DFT results

Mg2Hg3Zn3Te8 (P3m1) by PET-OMAD-S+D3(BJ) (machine-learned potential) → V/N 31 Å^3/atom
NbIr2 (Cmcm) by PBEsol → V/N 15 Å^3/atom
Ga4AlN4As (Imm2) by PBEsol+SOC → V/N 13 Å^3/atom
NbMo7 (Cmmm) by vdW-DF2 → mean density of states in a window of roughly ±0.2 eV centred on E_F 0.600 states/eV per atom
MgAl2Se4 (Cccm) by HSE06 → V/N 23 Å^3/atom
MgZn4S4Se (R3m), under biaxial strain of +3% in the (0001) plane, other dimensions fixed by PBEsol → static dielectric constant 10
NiAu2Si (I-4m2) by PET-OMat-S (machine-learned potential) → lowest q = 0 optical phonon frequency ν_opt (minus sign if imaginary) -110.7 cm-1
Al4NiZn3 (P4/mmm) by BEEF-vdW → ΔH_f -0.1 eV atom⁻¹
B3N2As (I-4m2), [001] axis strained uniaxially by -2.4% by DSH → calculated bandgap energy 1.8 eV
HfSnS2Te2 (P3m1) by r2SCAN+D3(BJ) → V/N 27 Å^3/atom
LiLa2CuO2S2 (P-4m2) by PBEsol → single-crystal elastic constant C13 54.90 GPa, single-crystal elastic constant C33 104.1 GPa, single-crystal elastic constant C44 41.73 GPa, Poisson's ratio (Hill) 0.265, longitudinal sound velocity v_l (polycrystalline) 5.070 km s⁻¹, isotropic aggregate V_S 2.868 km s⁻¹
YTeI (Pmmn) by SCAN+rVV10 → calculated bandgap energy 1.7 eV
Hg2Zn4TeSSe4 (C2) by PET-OMat-S+D3(BJ) (machine-learned potential) → isotropic aggregate V_S 1.847 km s⁻¹, Debye temperature derived from elastic moduli 210.6 K
zinc-blende BeSe (F-43m), +2.4% biaxial strain in the (111) plane by r2SCAN → calculated bandgap energy 3.0 eV [experiment: unstrained BeSe (F-43m): band gap = 4.2 eV]
BaNiGe (P4/nmm) by PBEsol → lowest q = 0 optical phonon frequency ν_opt (minus sign if imaginary) 49.27 cm-1, basal-plane ρ_e-ph at 300 K 35.55 μΩ·cm, c-axis resistivity due to electron-phonon scattering at 300 K 136.7 μΩ·cm, total EPC strength λ 0.422, electron mean free path (EMFP) at 300 K 4.578 nm
Ca2BiBr (R-3m) by HSE06 → ΔH_f -1.4 eV atom⁻¹
TiAu5 (P-62m) by HISS → V/N 17 Å^3/atom
CaZnGa3 (I-4m2) by PBEsol → single-crystal elastic constant C33 147.2 GPa, single-crystal elastic constant C44 43.45 GPa, free-carrier plasma energy averaged over all directions 5.054 eV, ħω_p,ab 5.710 eV, ω_p ∥ c 3.378 eV, direction-averaged resistivity scaling figure of merit (ρ_0λ) 19.36 10⁻¹⁶ Ω m²
W4C2SiGe (P-6m2) by PBEsol → lowest q = 0 optical phonon frequency ν_opt (minus sign if imaginary) 57.55 cm-1
InAlO3 (C2/m) by HSE06+D3(BJ) (remark: without LO-TO splitting) → ω_max(Γ) 804 cm-1
alpha-Sn (Fd-3m) by LDA → mean density of states in a window of roughly ±0.2 eV centred on E_F 0.062 states/eV per atom
In2SeS (Pmn2_1) by PBEsol (remark: doubtful: it relaxed to a cell whose proportions differ from the given one's by over 8%; without LO-TO splitting) → ω_max(Γ) 296 cm-1
Zr3CN2 (P-3m1) by mBEEF (remark: doubtful: it includes the strain energy of another functional's geometry) → ΔH_f -1.6 eV atom⁻¹
silicon-III by r2SCAN → hardness (Vickers, empirical estimate) 11.67 GPa, longitudinal sound velocity v_l (polycrystalline) 8.777 km s⁻¹, isotropic aggregate V_S 5.511 km s⁻¹, Debye temperature derived from elastic moduli 685.1 K [experiment: Debye temperature = 517 K (polycrystal, calorimetric, low-temperature heat capacity); Si (Fd-3m): Vickers hardness = 12 GPa, longitudinal speed of sound = 9.04 km/s, transverse speed of sound = 5.35 km/s (298 K, isotropic average from elastic moduli)]
Mg3HgS3Te (Pmm2) by r2SCAN → V/N 26 Å^3/atom
wurtzite zinc sulphide by DD-r2SCANH → calculated direct band gap 3.908 eV [experiment: band gap = 3.91 eV (2H, 2 K, gap at Gamma)]
SnMoO4 (I4_1md) by PBEsol (remark: not the ground state) → V/N 12 Å^3/atom
MgH2CdO2Cl2 (P3m1) by revM06 → calculated direct band gap 6.269 eV
rhombohedral Ba2BiSbO6 by HSE06 → calculated bandgap energy 2.8 eV
Fr2KScI6 (Fm-3m) by SCAN+rVV10 → ΔH_f -1.8 eV atom⁻¹
δ-Al3Ni2, [11-20] axis strained uniaxially by -2% by HISS → calculated bandgap energy 0.0 eV
Rb3SeO4H (P-43m), cell parameters taken from Cs3SeO4H by PBEsol → calculated direct band gap 3.144 eV